Calculations on BaZn2O3 (Immm) with r2SCAN meta-GGA yield a cell volume per atom of 13.4 Å³/atom.

With r2SCAN meta-GGA, we obtain for MnFeCo2 (P4/mmm) a cell volume per atom of 11.5 Å³/atom.

With r2SCAN meta-GGA, we obtain for CuHgF4 (I4/mcm) a cell volume per atom of 12.9 Å³/atom.

Calculations on CuZn2AlS4 (I-42m) with r2SCAN+rVV10 yield a cell volume per atom of 18.8 Å³/atom.

Calculations on Na2CuTaSe4 (P-42m) with r2SCAN meta-GGA yield a cell volume per atom of 36.1 Å³/atom.

Calculations on In5As3Se3 (Pmm2) with HSE06 hybrid DFT yield a cell volume per atom of 29.9 Å³/atom.

Calculations on KBaIr (P4/nmm) with r2SCAN meta-GGA yield a cell volume per atom of 42.7 Å³/atom.

Calculations on KAlTe2 (I4/mcm) with r2SCAN+rVV10 yield a cell volume per atom of 31.7 Å³/atom.

With r2SCAN meta-GGA, we obtain for RbNa2NbO4 (P2_1/m) a cell volume per atom of 17.1 Å³/atom.

Calculations on rhombohedral BiFeO3 (R3c) with r2SCAN+U+rVV10 yield a cell volume per atom of 12.3 Å³/atom. When it is measured, the volume is 12.36 Å³/atom (296 K, diffraction).

Calculations on MgBeSn2As4 (I-4) with r2SCAN+rVV10 yield a cell volume per atom of 24.6 Å³/atom.

With r2SCAN meta-GGA, we obtain for Cu5Si (R32) a cell volume per atom of 11.5 Å³/atom.